Computed values

Within vdW-DF, ScInN2 [C2/m] is found to have a theoretical minimum direct band gap of 1.274 eV.
ZrTi4N5 [R-3m] (-0.8% biaxial strain in the (10-10) plane) was studied in LAK, where its average volume per atom equals 10 Å3/atom.
ordered LiTa0.5Nb0.5S3 [R3] ((0001) biaxial strain, ε = -2%) was studied in PBE (remark: doubtful), where its ε∞ (isotropic average) equals 14.71 and its polarization-averaged long-wavelength refractive index equals 3.835.
Within PET-MAD-S 1.6 (machine-learned potential), TeMoS6 [P4/mmm] is found to have a min. optical phonon freq. at Γ (imag. as negative) of -198.3 cm-1.
Within GFN1-xTB (tight binding), ReMo2WS8 [P-6m2] (remark: doubtful: it relaxed to a cell whose proportions differ from the given one's by over 8%) is found to have an average volume per atom of 17 Å3/atom.
ordered Hf0.75Zr0.25O2 [P-42m] ((001) biaxial strain, ε = -0.75%) was studied in r²SCAN, where its theoretical band gap equals 5.1 eV.
Within MS2, Pd2Pt4GeSi2 [Immm] (uniaxial strain ∥ [010]: -1.5%) is found to have a D(E) averaged from about 0.2 eV below to about 0.2 eV above EF of 0.272 states/eV per atom.
TeN2 [P6_3/mmc] (with the lattice vectors of WN2) was studied in PBEsol, where its average nearest-neighbour interatomic distance equals 1.550 Å and its mean distance d_avg of the 6 nearest atoms from the Te site equals 2.126 Å.
Within PET-OMAD-S (machine-learned potential), α-germanium telluride (remark: without LO-TO splitting) is found to have a maximum zone-center phonon frequency (no LO-TO splitting) of 105 cm-1. Measurements on it find a highest zone-centre phonon of 127 cm⁻¹ (rhombohedral ferroelectric, Raman scattering).
TiNa4P2O9 [Cmme] (uniaxial strain ∥ [001]: +2%, transverse dimensions constant) was studied in PBEsol, where its ΔE vs. the undeformed cell equals 1.488 meV atom⁻¹ and its uniaxial normal stress (compression negative) equals 1.843 GPa.
Within PW91, LaCrGe3 [P63/mmc] (-1% biaxial strain in the (0001) plane) is found to have a net magnetic moment μ of 0.3 μB per atom. Experiment gives unstrained LaCrGe3 (hexagonal, P63/mmc) a saturation moment per atom of 0.25 μB.
Within PBEsol, Co3Ni3Sb2 [P4mm] (+1% uniaxial strain along [100], other dimensions held) is found to have a net magnetic moment μ of 0.1 μB per atom.
Within PBEsol, LiCNS [P63mc] is found to have an E_form of -0.4 eV per atom.
Within rev-vdW-DF2, In2B3N5 [Fmm2] (at 0.5 GPa) (remark: doubtful) is found to have a direction-averaged hole mass mh (harmonic mean) of 1.068 m₀.
zinc telluride (ZnTe) [P6_3mc] (P63mc starting geometry (form 2)) was studied in SevenNet-l3i5 (machine-learned potential), where its E_form equals -0.5 eV per atom. As measured, ZnTe (F-43m) has a formation enthalpy of -28.1 kcal/mol (298 K).
Within PBE, SbAuS3 [R3c] (at 0.5 GPa) is found to have a Fermi-level density of states of 0.449 states/eV per atom.